Computed values

Crystal, Symmetry, System, Functional, Remark, Result, expt.
La8Se3S9, #6, -, DFT-PBEsol, -, volume 25 Å³ per atom, -
YNiGa, P63/mmc, -, DFT (r2SCAN), -, calculated band gap 0.0 eV, -
InCuNi, #216, constrained to the NiAuIn lattice, MS2, -, net moment 0.0 μB per atom, -
LiRbCl2, #129, "uniaxially strained by +2.4% along [001], zero transverse strain", DFT-PBEsol, without LO-TO splitting, top optical phonon 382 cm⁻¹, -
gamma-PbCsI3, #62, [100] axis strained uniaxially by -0.8%, CHGNet 0.3.0+D3(BJ) (machine-learned potential), -, lowest optical phonon at the zone centre (negative if imaginary) 13.23 cm⁻¹, -
Mo2BaO4, #74, -, hybrid DFT (HSE06), -, volume 15 Å³ per atom, -
wolframite-type TaScO4, #13, -, hybrid DFT (HSE06), -, calculated band gap 5.8 eV, -
TaCo2As2, P-3m1, on the lattice of TaCo2P2, DFT-PBEsol, -, lowest optical phonon at the zone centre (negative if imaginary) 164.1 cm⁻¹, -
Ga4In3P4As3, #160, -, DFT (r2SCAN), -, mean electron mass 0.07 electron masses, -
GaAl2InAs2Sb2, #6, -0.75% (010) biaxial strain, DFT (r2SCAN), -, longest distance from As to its first shell of neighbours 2.621 Å; strain normal to the (010) plane 0.497 %, -
OsCsF6, #166, -, DFT (LDA), without LO-TO splitting, top optical phonon 684 cm⁻¹, -
Rb2YH5, I4mm, -, DFT (r2SCAN), doubtful: it relaxed to a cell whose proportions differ from the given one's by over 8%, lowest optical phonon at the zone centre (negative if imaginary) -173.6 cm⁻¹; mean electronic relative permittivity 2.213; long-wavelength refractive index (mean over directions) 1.488; birefringence (extraordinary less ordinary index) -0.043, -
AlScSi, #189, -, PET-OMAD-S (machine-learned potential), -, energy of formation -0.6 eV per atom, -
YAgSeS, P3m1, -1% biaxial strain in the (0001) plane, r2SCANh, -, calculated smallest direct gap 2.796 eV, -
TaVNi6, Cmmm, -, hybrid DFT (HSE06), -, lowest optical phonon at the zone centre (negative if imaginary) 116.5 cm⁻¹, -
MnGa2S4, I-4, -1.5% biaxial strain in the (001) plane, DD-r2SCANH, -, calculated band gap 3.6 eV, "unstrained MnGa2S4 (I-4): band gap = 3.75 eV (single crystal, along c, spectroscopic ellipsometry)"